Simulation summary

* MnAu2 in No. 139: PBE magnetic moment per atom 1.33 μ_B/atom [experiment: saturation moment per atom = 1.13 μB (tetragonal, in a saturating field, field-induced ferromagnetic state, fields up to 300 kOe, pulsed-field magnetization)]
* WMo4 in Fmmm, (010) surface, 6.7 Å film: EAM (force field) surface energy σ 2.24 J m⁻²
* Sc2YN3 in No. 139: PBE density of states N(E) averaged over approximately E_F ± 0.2 eV 0.022 states/eV per atom
* NaLiGa2Te4 in No. 82: PBEsol polycrystalline transverse sound velocity 1.316 km/s, Θ_D (elastic) 139.5 K
* rock-salt yttrium arsenide in No. 225: PBEsol (remark: doubtful: it includes the strain energy of another functional's geometry) formation energy from the elements -1.57 eV atom⁻¹ [experiment: formation enthalpy = -77.4 kcal/mol (NaCl structure)]
* ordered TiGa0.5Al0.5 in No. 47: PW91 density of states N(E) averaged over approximately E_F ± 0.4 eV 0.810 states/eV per atom
* MoSSe, 2D form: r2SCAN (remark: doubtful) E_vac − E_CBM 4.38 eV
* InGaN2 in R-3m: PBE calculated direct band gap 0.529 eV [experiment: In0.5Ga0.5N (alloy, wurtzite, P63mc): band gap = 1.75 eV (film, 295 K, optical absorption)]
* B1 scandium nitride, neutral vacant Sc site, supercell of 32 atoms, under nitrogen-rich conditions: SevenNet-0 (machine-learned potential) formation energy E_f 3.97 eV
* HfZrN2 in P-6m2, (11-20) surface, 7.9 Å film: PBE electron work function 3.85 eV
* MoReS4 in Cm: PBE+D3(BJ) density of states N(E) averaged over approximately E_F ± 0.2 eV 0.441 states/eV per atom
* TaMo, (100) slab, roughly 10 Å in thickness, outermost Ta sites occupied by Nb: PBE average nearest-neighbor distance 2.697 Å, vertical distance between the top and bottom atoms 7.962 Å, distance from a substituent to the closest unsubstituted atom of the slab 2.696 Å
* Nb2AlC MAX phase in P63/mmc, neutral C interstitial, 32-atom cell: PBE density of states N(E) averaged over approximately E_F ± 0.4 eV 0.383 states/eV per atom
* ScNi3 in No. 221, Co substituting for Ni, doped with 16.7% cobalt: TPSS density of states N(E) averaged over approximately E_F ± 0.4 eV 0.861 states/eV per atom, spin polarization near E_F -48.75 %, net μ_spin per cell 2.109 μ_B, highest spin moment of any atom 1.105 μ_B
* low cristobalite (silica), (001) surface plane, 5.3 Å slab: PBE+D3(BJ) ionization potential 7.57 eV [experiment: SiO2 (amorphous): ionisation energy = 9.4 eV]
* ordered Si0.5Ge0.5 in No. 8, neutral antisite Si on the Ge sublattice (site 1 of 5), 30 atoms per supercell: HSE06@PBE calculated largest gap near E_F 1.222 eV, calculated energy gap between occupied and unoccupied states 1.222 eV [experiment: Si0.5Ge0.5 (alloy, amorphous): optical gap = 1.43 eV (film, hydrogenated a-Si,Ge:H, about 50 at.% Ge, magnetron sputtered, Tauc plot)]